Hf2TiS6 (#12) by r2SCAN+rVV10 (remark: doubtful) -> lowest optical phonon at the zone centre (negative if imaginary) 35.62 cm⁻¹
Rh2PtCuAl4 (#21) by DFT-PBEsol -> bulk modulus 185 GPa
ordered Si0.5Ge0.25Sn0.25 (#8) by LAK -> volume 20.0 Å³/atom
CaZnSi (#12), in the unit cell of CaZnAl by optB88-vdW -> calculated band gap 0.00 eV
HfNb2TaC4 (#10) by DFT-HSE06 -> volume 11.3 Å³/atom
KB3S5 (#1), +2.4% uniaxial deformation along [010] by DFT-PBEsol (remark: without LO-TO splitting) -> top optical phonon 955 cm-1
ScNiMg (#189) by DFT-PBEsol -> phonon-limited resistivity at 300 K 83.0 μΩ cm
PdAlSn (F-43m) by DFT-PBEsol -> lowest optical phonon at the zone centre (negative if imaginary) 174.8 cm⁻¹
HfZr2Co3Zn3In3 (#44), (001) plane strained biaxially by +1% by DFT-PBEsol -> volume 15.8 Å³/atom
CaSiSeO6 (#149) by DFT-PBEsol -> energy of formation -2.05 eV/atom
InGa3Al2P4As2 (Cm) by DFT-PBEsol -> hole mass (harmonic mean over directions) 0.196 m_e, shear modulus (Hill average) 42.94 GPa, Young's modulus (Hill average) 108.5 GPa, highest zone-centre vibration of the computed cell 433.5 cm⁻¹, energy of mixing from Ga2AlP2As and In2AlP2As in the Cm structure 9.924 meV/atom, Poisson's ratio (Hill average) 0.264
InAl2As2Bi (#6), in the unit cell of InAl2As2Sb by DFT-r2SCAN (remark: without LO-TO splitting) -> top optical phonon 360 cm-1
ScCuTe2 (#113) by MACE-MPA-0 (machine-learned potential) -> bulk modulus 46 GPa
CsAlH2 (#63) by DFT-PBEsol -> mean electron mass 0.29 m_e
La7Tl (#225) by LAK -> density of states within about 0.2 eV of the Fermi level 1.340 states/eV per atom
Cd3Zr (#123) by PET-OMat-S (machine-learned potential) -> volume 21.7 Å³/atom; vs experiment: volume = 20.99 Å³/atom (diffraction)
CsGeSbBr6 (#149) by DFT (LDA) (remark: without LO-TO splitting) -> top optical phonon 201 cm-1
Ba3SrHf4O12 (#38) by DFT-r2SCAN -> volume 14.4 Å³/atom
IrRu3 (#65) by PBEsol+DMFT -> largest lasting moment of a d shell in the paramagnet 0.121 μB, largest instantaneous moment of a d shell 1.589 μB, mass enhancement of the quasiparticles 1.173
C-type Lu2Si2O7 by sX-LDA -> calculated band gap 6.23 eV; vs experiment: optical gap = 7.15 eV (10 K, exciton peak in synchrotron VUV luminescence excitation)
LiCaRuGa3 (#160) by DFT (LDA) (remark: doubtful: it includes the strain energy of another functional's geometry) -> energy of formation -0.39 eV/atom
PdNiTe4 (#10), applied [001]–[010] shear of +4.5% by rVV10 (remark: without LO-TO splitting) -> top optical phonon 196 cm-1
Nb2V3Ni (#166) by DFT-r2SCAN -> lowest optical phonon at the zone centre (negative if imaginary) 138.3 cm⁻¹
SrAlZn2Si2 (#164) by PET-OMat-S (machine-learned potential) -> elastic constant C11 75.66 GPa, elastic constant C12 66.46 GPa, elastic constant C13 33.51 GPa, elastic constant C33 73.88 GPa, elastic constant C44 20.80 GPa